First-principles data

ZnPb4SSe4 (I4mm) was studied in LDA, where its formation energy equals -0.46 eV/atom.
Within PBE, GaAlN2 (P3m1) ((0001) in-plane biaxial strain of +1%) is found to have a hole mass (harmonic mean over directions) of 0.708 m_e, an energy relative to the unstrained cell of 2.807 meV/atom and a mean in-plane stress, positive in tension of 4.079 GPa.
Ba2SrTi3O9 (P4mm) ((001) in-plane biaxial strain of -1.6%) was studied in revPBE, where its volume equals 13.4 Å³/atom.
Within PBEsol, CaPtGa (Pnma) is found to have a volume of 19.4 Å³/atom. Measurements on it find a volume of 20.14 Å³/atom (diffraction).
Within PET-OMAD-S (machine-learned potential), Cu2ZrP2 (P-3m1) is found to have a formation energy of -0.73 eV/atom.
Within PBEsol, cubic Mo4GaS8 is found to have a lattice constant a of 9.678 Å, a density of 5.202 g/cm³ and a mean distance to the nearest neighbour of 2.322 Å. In the lab, it shows a = 9.73 Å (single crystal, X-ray diffraction).
PtPdSi (P3m1) was studied in PBE, where its volume equals 15.6 Å³/atom.
Ge3Si5 (Amm2) was studied in WC (remark: without LO-TO splitting), where its highest zone-center phonon frequency equals 484 cm-1.
A sheet of HfSe2 was studied in HSEsol, where its theoretical band gap equals 1.27 eV.
Within PBE, Hf3ZrO8 (P-42m) ((001) in-plane biaxial strain of +1%) is found to have a mean electron effective mass of 0.91 m_e.
Within rSCAN, Sc2InN3 (I4/mmm) (under uniaxial strain of -0.75% in the [001] direction) is found to have a theoretical band gap of 0.97 eV.
In2Al2As3Sb (Pm) was studied in TPSS, where its volume equals 27.7 Å³/atom.
Within WC, a sheet of NbS2 is found to have a work function of 5.38 eV.
A sheet of MoSSe was studied in PBEsol, where its lattice constant a equals 3.203 Å, its mean distance to the nearest neighbour equals 2.435 Å and its height between the outermost atoms equals 3.223 Å.
Within PBEsol, CaHfAl5Sb5 (Cm) ((010) in-plane biaxial strain of +1%) is found to have a lattice constant a of 13.98 Å, a lattice constant b of 3.958 Å, a lattice constant c of 11.11 Å, a density of 5.808 g/cm³, a mean distance to the nearest neighbour of 2.815 Å and a shortest distance from Sb to its first shell of neighbours of 2.698 Å.
AlBN2 (P-6m2) was studied in rVV10, where its volume equals 12.6 Å³/atom.